formula  space group  case  method  remark  result  observed
CaP  P-6m2  -  hybrid DFT (HSE06)  -  calculated E_g 1.00 eV  -
MgBe2N2  P-3m1  -  hybrid DFT (HSE06)  -  cell length a 2.931 Å; c-axis lattice parameter 5.050 Å; mass per unit volume 3.108 g cm⁻³; mean nearest-neighbor separation 1.846 Å  a = 2.955, c = 5.088 Å (diffraction)
KNaIn2Si2  P4mm  -  HSEsol  -  calculated E_g 0.00 eV  -
CdGeBr6  R-3  on the lattice of CdSiBr6  DFT (PBEsol)  without LO-TO splitting  highest Γ-point phonon frequency 208 cm^-1  -
Na2SrMgBi2  P-4m2  -  DFT (r2SCAN)  -  formation energy from the elements -0.57 eV atom⁻¹  -
Zn4Mg2Se4TeS  Cm  -  PET-MAD-S 1.6 (machine-learned potential)  -  softest optical mode frequency at q = 0 (negative if unstable) 47.27 cm^-1  -
TiMo2Si2C5  R3m  -2% biaxial strain in the (0001) plane  DFT (r2SCAN)  without LO-TO splitting  highest Γ-point phonon frequency 799 cm^-1  -
Co2Si  P6_3/mmc  -  PBEsol+SOC  -  calculated E_g 0.00 eV  Co2Si (Pnma): band gap = 0 eV (metallic, no gap)